DFT results

When rhombohedral PdFe in R-3m, no. 166 is calculated with MACE-MPA-0 (machine-learned potential), the V/N is 14.1 Å³ per atom.

We ran DFT-r2SCAN on zinc-blende HgTe and found that its V/N is 35.5 Å³ per atom. In experiments on it, the volume is 33.70 Å³/atom (diffraction).

We ran DFT-PBE on tetragonal TiPbO₃ (biaxially strained by +1.2% in the (100) plane) and found that its V/N is 14.2 Å³ per atom. Experimentally, unstrained TiPbO3 (P4mm) has a volume of 12.67 Å³/atom (158 K, diffraction).

When GaN in P63/mmc (at 1.5 GPa) is calculated with r2SCAN+rVV10, the V/N is 14.6 Å³ per atom. When GaN (P63mc) at ambient pressure is measured, the volume is 11.52 Å³/atom (diffraction).

We ran PET-OMat-S (machine-learned potential) on CsTiICl2 in P4/mmm (-1.5% uniaxial strain along [100]) and found that its V/N is 31.5 Å³ per atom.

We ran DFT-PBEsol on In4GeO8 in C2/m and found that its V/N is 13.3 Å³ per atom.

When BaSrF4 in P4/mmm is calculated with DFT-PBEsol, the V/N is 17.8 Å³ per atom.

When β-Si₃N₄ ([11-20] axis strained uniaxially by +3%) is calculated with GFN1-xTB (tight binding), the V/N is 11.5 Å³ per atom. As measured, unstrained Si3N4 (P63/m) has a volume of 10.39 Å³/atom (150 K, diffraction).

When monoclinic TiTa₅C₆ in C2/m, no. 12 (biaxially strained by +1.5% in the (001) plane) is calculated with DFT-r2SCAN, the V/N is 11.2 Å³ per atom.

When NiAs-type NiTe in P63/mmc is calculated with DFT-PBEsol, the V/N is 17.6 Å³ per atom. In the lab, NiTe (P63/mmc) shows a volume of 18.15 Å³/atom (diffraction).

We ran PBEsol+D3(BJ) on cubic BAs in F-43m, no. 216 and found that its V/N is 13.6 Å³ per atom. Measurements on it find a volume of 13.63 Å³/atom (diffraction).

When orthorhombic GeSnO₃ in Amm2, no. 38 is calculated with DFT-PBE, the V/N is 13.9 Å³ per atom.

We ran PET-MAD-S 1.6 (machine-learned potential) on monoclinic AlGaIn₂N₄ in Pm, no. 6 ([001] axis strained uniaxially by -2%) and found that its V/N is 13.0 Å³ per atom.

We ran PET-OMat-S (machine-learned potential) on Ni3Hg2Ga in P4/mmm and found that its V/N is 14.6 Å³ per atom.

When monoclinic Tl₂ZnNa₆ in C2/m, no. 12 is calculated with DFT-PBE, the V/N is 30.1 Å³ per atom.

When rhombohedral Sc₄AlN₅ in R-3m, no. 166 is calculated with DFT-PBEsol, the V/N is 10.6 Å³ per atom.

We ran DFT-PBEsol on trigonal Ge₂Sn₅C₅ in P3m1, no. 156 (at p = 1 GPa) and found that its V/N is 16.7 Å³ per atom.

We ran DFT-PBE on orthorhombic NbTaAsP in Pmm2, no. 25 (biaxially strained by -0.75% in the (001) plane) and found that its V/N is 16.7 Å³ per atom.

When TiSi4C5 in R3m is calculated with PET-MAD-S 1.6+D3(BJ) (machine-learned potential), the V/N is 10.8 Å³ per atom.

When monoclinic B₄N₃P in Cm, no. 8 (biaxially strained by -0.75% in the (001) plane) is calculated with DFT-PBE, the V/N is 7.3 Å³ per atom.

When trigonal Ga₂Sc₃YN₆ in P3m1, no. 156 is calculated with MACE-MPA-0 (machine-learned potential), the V/N is 11.4 Å³ per atom.

When rhombohedral KCsCl₂ in R-3m, no. 166 (biaxially strained by +0.5% in the (0001) plane) is calculated with SevenNet-0+D3(BJ) (machine-learned potential), the V/N is 36.5 Å³ per atom.

We ran DFT (LDA) on rhombohedral InS in R3m, no. 160 and found that its V/N is 25.0 Å³ per atom. In the lab, InS (Pnnm) shows a volume of 23.29 Å³/atom (diffraction).

When orthorhombic TiW₂HfO₈ in Pmmm, no. 47 (biaxially strained by -1.6% in the (010) plane) is calculated with DFT-r2SCAN, the V/N is 11.1 Å³ per atom.

We ran PET-OMat-S (machine-learned potential) on orthorhombic K₂Se₅ in P2₁2₁2₁, no. 19 (remark: doubtful: it relaxed to a cell whose proportions differ from the given one's by over 8%) and found that its V/N is 35.2 Å³ per atom.

We ran GFN1-xTB (tight binding) on monoclinic Ge₂Si₃ in C2/m, no. 12 (biaxially strained by +2% in the (001) plane) and found that its V/N is 23.4 Å³ per atom.

When Sn2GeSiTe8 in Pmmm is calculated with DFT-PBE, the V/N is 33.5 Å³ per atom.

When tetragonal Cr₂ZrN₃ in I4/mmm, no. 139 is calculated with DFT-PBEsol (remark: not the ground state), the V/N is 9.9 Å³ per atom.

We ran DFT-PBEsol on MoOS in Cmmm and found that its V/N is 14.0 Å³ per atom.

When CuAu-ordered AlGaN₂ ([001] axis strained uniaxially by +3%) is calculated with DFT-PBE, the V/N is 11.3 Å³ per atom.

When tetragonal AlScY₂O₆ in P4/mmm, no. 123 (at p = 10 GPa) is calculated with DFT-PBEsol, the V/N is 10.7 Å³ per atom.

We ran PET-OMat-S (machine-learned potential) on MgCd2ZnS4 in P3m1 (-1% uniaxial strain along [1-100]) and found that its V/N is 23.8 Å³ per atom.